Simulation summary

At the r2SCAN level, a sheet of BAs (space group P63/mmc, hexagonal) (4-layer) shows an ionization energy of 5.2 eV.
According to LDA, a sheet of MoTiTe2Se2 has an ionization energy of 5.3 eV.
At the AM05 level, the (11-20) surface of Al5P2As3 (space group R3m) (4.0 Å film) shows an ionization energy of 5.7 eV.
At the LDA level, a (11-20) slab of ordered Ga0.5Sc0.5N (space group R3m, rhombohedral) (film 9.9 angstroms in thickness) shows an ionization energy of 4.3 eV.
When the (110) surface of AlSb (F-43m) is measured, the ionisation energy is 5.22 eV ((110) face). At the LDA level, a (110) slab of AlSb (film 15.4 angstroms in thickness) shows an ionization energy of 5.0 eV.
According to r2SCAN, a sheet of BiSnSbTe4 (space group R3m, rhombohedral) (2-layer) (remark: doubtful) has an ionization energy of 4.9 eV.
At the r2SCAN+D3(BJ) level, the (010) surface of Al5PAs3Sb (space group Cm) (4.1 Å film) shows an ionization energy of 5.9 eV.
According to PBEsol, a (100) slab of ZrO2 (space group P42/nmc, tetragonal) (film 9.1 angstroms in thickness) has an ionization energy of 5.1 eV.
At the PBEsol level, a (001) slab of BiCdS2Cl (space group Pnma, orthorhombic) (film 18.8 angstroms in thickness) shows an ionization energy of 5.1 eV.
Measurements on SiO2 (amorphous) find an ionisation energy of 9.4 eV. At the LDA level, the (010) surface of SiO2 (space group Cc) (8.8 Å film) shows an ionization energy of 6.9 eV.
In experiments on GeSe (orthorhombic (GeS-type, Pnma)), the ionisation energy is 5.47 eV (photoemission). According to HSE06@PBE, a sheet of orthorhombic GeSe (layer count 1) has an ionization energy of 4.8 eV.
According to HSE06, the (11-20) surface of Sc2O3 (space group R3m) (10.2 Å film) has an ionization energy of 6.2 eV.
At the HSE06@PBE level, a (11-20) slab of Zn2SrN2 (space group P-3m1, trigonal) (film 7.1 angstroms in thickness) shows an ionization energy of 4.2 eV.
According to LDA, the (100) surface of GeSiO4 (space group P-421m) (4.3 Å film) has an ionization energy of 9.0 eV.
According to HSE06@PBE, a (010) slab of Bi2Pb2Te5 (space group Cm, monoclinic) (film 9.5 angstroms in thickness) (remark: doubtful: the step to a band edge, which was taken from another method's bands, may not hold here) has an ionization energy of 5.2 eV.
According to r2SCAN, a (110) slab of ScYN2 (space group P4/mmm, tetragonal) (film 11.7 angstroms in thickness) has an ionization energy of 3.3 eV.
According to PBE+D3(BJ), a sheet of Re3S4Cl (space group P-1) (1 layer) has an ionization energy of 6.8 eV.
According to PBEsol, the point defect V_Zr^{0} in a sheet of ZrPI (periodic cell with 36 atoms) (remark: doubtful) has an ionization energy of 5.4 eV.
At the PBEsol level, the (100) surface of InGa2Al2P5 (space group Imm2) (5.9 Å film) shows an ionization energy of 5.2 eV.
According to PBE, a (110) film of SiS2 (thickness ~14 Å, O replacing the outermost S atoms) has an ionization energy of 7.5 eV.
Experimentally, TiO2 (phase not stated) has an ionisation energy of 7.3 eV. According to PBEsol, a (010) slab of brookite TiO2 (space group Pbca, orthorhombic) (film 4.6 angstroms in thickness) has an ionization energy of 8.0 eV.
According to PBE, a (001) slab of SnPtS (space group P213, cubic) (film 12.2 angstroms in thickness) has an ionization energy of 4.6 eV.
According to optB88-vdW, a sheet of ordered W0.4Mo0.6S0.6Se1.4 (space group Cm, monoclinic) (2-layer) (remark: doubtful) has an ionization energy of 5.4 eV.
At the r2SCAN+rVV10 level, a sheet of ordered GaSe0.25S0.75 (space group Cm, monoclinic) (layer count 1) (remark: doubtful) shows an ionization energy of 6.4 eV.